DFT results

With B3LYP, we obtain for zinc-blende gallium nitride (F4̄3m, cubic) a theoretical smallest direct gap of 3.454 eV. When GaN (F-43m) is measured, the band gap is 3.3 eV (zincblende, extrapolated to 0 K). With HSEsol, we obtain for NaLiSe2 (P63/mmc) (on the lattice of NaLiS2) a theoretical smallest direct gap of 1.550 eV. Calculations on In₃GaP₄ (R3m, rhombohedral) with GGA-PBEsol yield a theoretical smallest direct gap of 0.487 eV. Experimentally, In0.75Ga0.25P (P63mc) has a band gap of 1.6 eV (nanostructure, 10 K, photoluminescence assigned to band-to-band emission). With r²SCAN, we obtain for Cd3S2Se (P3m1) a theoretical smallest direct gap of 1.164 eV. With LDA, we obtain for a two-dimensional crystal of Sb₂SeTe₂ a theoretical smallest direct gap of 0.847 eV. With r²SCAN, we obtain for InGa2BN4 (P3m1) (at 8 GPa) a theoretical smallest direct gap of 1.371 eV. With GW (G₀W₀@PBE), we obtain for cubic perovskite silver tantalate (+4.5% equibiaxial strain in (001), other strain components zero) a theoretical smallest direct gap of 3.294 eV. With GGA-PBEsol, we obtain for sodium carbide (I4₁/acd, tetragonal) a theoretical smallest direct gap of 3.393 eV. With HSE06@PBE, we obtain for cubic lead zirconate (Pm3̄m, cubic) (relaxed from Pmmm) a theoretical smallest direct gap of 3.498 eV. Calculations on Sr₂OCl₂ (Cmmm, orthorhombic) (pressurized to 6 GPa) with GLLB-SC yield a theoretical smallest direct gap of 7.073 eV. Calculations on In4GaAlP6 (Cm) (+3.38% shear strain between [001] and [010]) with HSE06@PBE yield a theoretical smallest direct gap of 1.707 eV. Calculations on rutile SnO2 (P42/mnm) (+0.8% biaxial strain in the (001) plane) with HSE06@PBE yield a theoretical smallest direct gap of 2.768 eV. Measurements on unstrained SnO2 (P42/mnm) find a band gap of 3.6 eV (bulk). With GGA-PBEsol, we obtain for GeSi₂O₆ (C222, orthorhombic) a theoretical smallest direct gap of 4.656 eV. Calculations on SiGe (R3m, rhombohedral) (+2.4% equibiaxial strain in (0001), other strain components zero) with GFN1-xTB (tight binding) (remark: doubtful: the gap is so narrow that the bands may be crossed or inverted) yield a theoretical smallest direct gap of 0.282 eV. Calculations on Y₂InGaO₆ (P6̄m2, hexagonal) with HSE06@PBE yield a theoretical smallest direct gap of 4.201 eV. With GGA-PBEsol, we obtain for HfSi₅N₈ (I4̄, tetragonal) (with the lattice vectors of GeSi₅N₈) a theoretical smallest direct gap of 3.477 eV. Calculations on Ga2AlN3 (Immm) (-0.5% uniaxial strain along [001]) with GGA-PBEsol yield a theoretical smallest direct gap of 1.457 eV. In experiments on Ga2AlN3 (alloy, P63mc), the band gap is 4.09 eV (film, photoluminescence peak). With HSE06, we obtain for Ge₂Y₂Te₅ (P3̄m1, trigonal) a theoretical smallest direct gap of 1.260 eV. With GW (G₀W₀@PBE), we obtain for InAl3O6 (R-3) a theoretical smallest direct gap of 6.224 eV. With PBE+D3(BJ), we obtain for magnesium sulfide (F4̄3m, cubic) a theoretical smallest direct gap of 3.562 eV. Calculations on 2H delafossite copper gallium oxide (+3% isotropic strain within the (0001) plane) with HSEsol yield a theoretical smallest direct gap of 3.566 eV. In the lab, unstrained CuGaO2 (Pna21) shows a band gap of 1.47 eV (powder, diffuse reflectance absorption edge). Calculations on KSrZrNbO₆ (P4/nmm, tetragonal) (+1.5% isotropic strain within the (001) plane) with HSE06@PBE yield a theoretical smallest direct gap of 2.970 eV. With GGA-PBEsol, we obtain for YAl₃O₆ (R3, rhombohedral) a theoretical smallest direct gap of 4.981 eV. With HSE03, we obtain for BaCaHf₂O₆ (Fm3̄m, cubic) (with the lattice vectors of BaCaTi₂O₆) a theoretical smallest direct gap of 5.209 eV.